Computed values

SnSSe (P2_1/m) | PBE+D3(BJ) | calculated widest band gap in the vicinity of the Fermi level: 0.617 eV | calculated occupied-unoccupied gap: 0.617 eV [experiment: SnSSe (alloy, P-3m1): band gap 1.59 eV (nanostructure, diffuse reflectance)]
froodite (Bi2Pd), (010) surface, 8.7 Å film | GGA-PBE | nearest-neighbor distance averaged over all atoms: 2.794 Å | film thickness (nucleus to nucleus): 6.749 Å | shortest interatomic distance: 2.762 Å
vacancy-ordered double perovskite Rb2SnBr6, (111) surface, 6.4 Å film | HSE06 | calculated direct band gap: 2.775 eV
Al4BAs5 (Cm), Mg substituting for Al (site 3 of 4), 1 in 12 | mBJ | calculated widest band gap in the vicinity of the Fermi level: 0.749 eV | calculated occupied-unoccupied gap: 0.000 eV
ordered Zr0.5Ti0.5Si (Pmn2_1) | GGA-PBEsol | volume: 15.9 A^3/atom
Al2NP (P3m1) | GGA-PBE (remark: without LO-TO splitting) | highest Γ-point phonon frequency: 628 cm-1
Sr4As2O (I4/mmm) | SevenNet-0 (machine-learned potential) | volume: 28.0 A^3/atom
MnInAlO4 (Imma), V(O) (q = 0) (next to 2 Al, 1 In and 1 Mn), 28-atom cell, from the pure elements | GGA-PBEsol (remark: not the ground state) | defect formation enthalpy ΔH_f: 4.74 eV
GaAl5PSb5 (Pm) | GGA-PBE | hole eff. mass (directional harmonic avg.): 0.152 m₀
Pb3S2Se (C2/m), (100) surface, 19.3 Å film | GGA-PBE | electron affinity (EA): 4.02 eV
TaGe2 (P6_222), (0001) surface, 4.5 Å film | GGA-PBEsol | near-Fermi-level density of states (DOS, window half-width ≈ 0.2 eV): 0.583 states/eV per atom
BiSbS2I2 (Pmn2_1), isolated sheet, 1 layer | HSE06 | electron affinity (EA): 3.77 eV
Tl3NSeS2 (Cm) | GGA-PBE | E_form: 0.09 eV atom⁻¹
ZnHg2S2Se (P3m1), (11-20) surface, 6.2 Å film | GGA-PBE | nearest-neighbor distance averaged over all atoms: 2.448 Å | film thickness (nucleus to nucleus): 4.872 Å | shortest interatomic distance: 2.283 Å
orthorhombic GeSe, isolated sheet, 3 layers | rev-vdW-DF2 | IP: 4.71 eV [experiment: GeSe (orthorhombic (GeS-type, Pnma)): ionisation energy 5.47 eV (photoemission)]
Ga2AlSb3 (Imm2), (010) surface, 19.5 Å film | GGA-PBEsol | electron affinity (EA): 4.15 eV